Simulation summary

PaTaO5 in No. 15; r²SCAN+rVV10, harmonic; lowest optical phonon at Γ (negative if imaginary) by r2SCAN: 74 cm⁻¹; highest phonon at Γ without the LO shift by r2SCAN: 932 cm⁻¹; lowest phonon among the waves that double the cell (negative if imaginary) by r2SCAN: 36 cm⁻¹; most imaginary phonon (negative, or 0 if there is none) by r2SCAN: 0 cm⁻¹; top of the phonon spectrum by r2SCAN: 932 cm⁻¹; mean phonon frequency by r2SCAN: 328 cm⁻¹
cubic silver bismuth ditelluride in Fd-3m; r²SCAN, harmonic; lowest optical phonon at Γ (negative if imaginary) by r2SCAN: 27 cm⁻¹; highest phonon at Γ without the LO shift by r2SCAN: 119 cm⁻¹; lowest phonon among the waves that double the cell (negative if imaginary) by r2SCAN: -25 cm⁻¹; most imaginary phonon (negative, or 0 if there is none) by r2SCAN: -25 cm⁻¹; top of the phonon spectrum by r2SCAN: 131 cm⁻¹
perovskite yttrium orthoscandate; r²SCAN, harmonic; lowest optical phonon at Γ (negative if imaginary) by r2SCAN: 96 cm⁻¹; highest phonon at Γ without the LO shift by r2SCAN: 666 cm⁻¹; lowest phonon among the waves that double the cell (negative if imaginary) by r2SCAN: 44 cm⁻¹; most imaginary phonon (negative, or 0 if there is none) by r2SCAN: 0 cm⁻¹; top of the phonon spectrum by r2SCAN: 705 cm⁻¹; mean phonon frequency by r2SCAN: 340 cm⁻¹
cubic potassium tetrahydridoborate in F-43m; r²SCAN, harmonic; lowest optical phonon at Γ (negative if imaginary) by r2SCAN: 198 cm⁻¹; highest phonon at Γ without the LO shift by r2SCAN: 2375 cm⁻¹; lowest phonon among the waves that double the cell (negative if imaginary) by r2SCAN: 47 cm⁻¹; most imaginary phonon (negative, or 0 if there is none) by r2SCAN: 0 cm⁻¹; top of the phonon spectrum by r2SCAN: 2401 cm⁻¹; mean phonon frequency by r2SCAN: 956 cm⁻¹; vs experimental value: KBH4 (Fm-3m): highest zone-centre phonon = 2312 cm⁻¹ (powder, 295 K, Raman)
K2AlNbO5 in P-6m2; r²SCAN, harmonic; lowest optical phonon at Γ (negative if imaginary) by r2SCAN: 48 cm⁻¹; highest phonon at Γ without the LO shift by r2SCAN: 1001 cm⁻¹; lowest phonon among the waves that double the cell (negative if imaginary) by r2SCAN: -26 cm⁻¹; most imaginary phonon (negative, or 0 if there is none) by r2SCAN: -26 cm⁻¹; top of the phonon spectrum by r2SCAN: 1040 cm⁻¹
orthorhombic cadmium metaborate in Aea2; r²SCAN, harmonic; lowest optical phonon at Γ (negative if imaginary) by r2SCAN: 54 cm⁻¹; highest phonon at Γ without the LO shift by r2SCAN: 1578 cm⁻¹; lowest phonon among the waves that double the cell (negative if imaginary) by r2SCAN: -30 cm⁻¹; most imaginary phonon (negative, or 0 if there is none) by r2SCAN: -30 cm⁻¹; top of the phonon spectrum by r2SCAN: 1578 cm⁻¹
natisite-type lithium titanosilicate; r²SCAN+D4, harmonic; lowest optical phonon at Γ (negative if imaginary) by r2SCAN: -23 cm⁻¹; highest phonon at Γ without the LO shift by r2SCAN: 1013 cm⁻¹; lowest phonon among the waves that double the cell (negative if imaginary) by r2SCAN: -92 cm⁻¹; most imaginary phonon (negative, or 0 if there is none) by r2SCAN: -92 cm⁻¹; top of the phonon spectrum by r2SCAN: 1059 cm⁻¹
Tm(OH)3 in P1; r²SCAN, harmonic; lowest optical phonon at Γ (negative if imaginary) by r2SCAN: 96 cm⁻¹; highest phonon at Γ without the LO shift by r2SCAN: 3707 cm⁻¹; lowest phonon among the waves that double the cell (negative if imaginary) by r2SCAN: 38 cm⁻¹; most imaginary phonon (negative, or 0 if there is none) by r2SCAN: 0 cm⁻¹; top of the phonon spectrum by r2SCAN: 3714 cm⁻¹; mean phonon frequency by r2SCAN: 888 cm⁻¹
tetragonal SrRu$_2$Si$_2$ in I4/mmm; r²SCAN, harmonic; lowest optical phonon at Γ (negative if imaginary) by r2SCAN: 126 cm⁻¹; highest phonon at Γ without the LO shift by r2SCAN: 398 cm⁻¹; lowest phonon among the waves that double the cell (negative if imaginary) by r2SCAN: 81 cm⁻¹; most imaginary phonon (negative, or 0 if there is none) by r2SCAN: 0 cm⁻¹; top of the phonon spectrum by r2SCAN: 423 cm⁻¹; mean phonon frequency by r2SCAN: 232 cm⁻¹
cubic dipotassium hexabromoplatinate; r²SCAN+rVV10, harmonic; lowest optical phonon at Γ (negative if imaginary) by r2SCAN: -27 cm⁻¹; highest phonon at Γ without the LO shift by r2SCAN: 239 cm⁻¹; lowest phonon among the waves that double the cell (negative if imaginary) by r2SCAN: -26 cm⁻¹; most imaginary phonon (negative, or 0 if there is none) by r2SCAN: -27 cm⁻¹; top of the phonon spectrum by r2SCAN: 245 cm⁻¹; vs experimental value: highest zone-centre phonon = 251 cm⁻¹ (cubic, powder, infrared and INS)
orthorhombic Pt$_3$S$_2$Br$_2$ in Immm; r²SCAN+rVV10, harmonic; lowest optical phonon at Γ (negative if imaginary) by r2SCAN: 20 cm⁻¹; highest phonon at Γ without the LO shift by r2SCAN: 490 cm⁻¹; lowest phonon among the waves that double the cell (negative if imaginary) by r2SCAN: -4 cm⁻¹; top of the phonon spectrum by r2SCAN: 490 cm⁻¹
monoclinic Na$_3$Tm$_5$Ag$_2$Te$_{10}$ in C2/m, element: Ag; r²SCAN, harmonic; lowest optical phonon at Γ (negative if imaginary) by r2SCAN: 8 cm⁻¹; highest phonon at Γ without the LO shift by r2SCAN: 164 cm⁻¹; lowest phonon among the waves that double the cell (negative if imaginary) by r2SCAN: -12 cm⁻¹; most imaginary phonon (negative, or 0 if there is none) by r2SCAN: -12 cm⁻¹; top of the phonon spectrum by r2SCAN: 180 cm⁻¹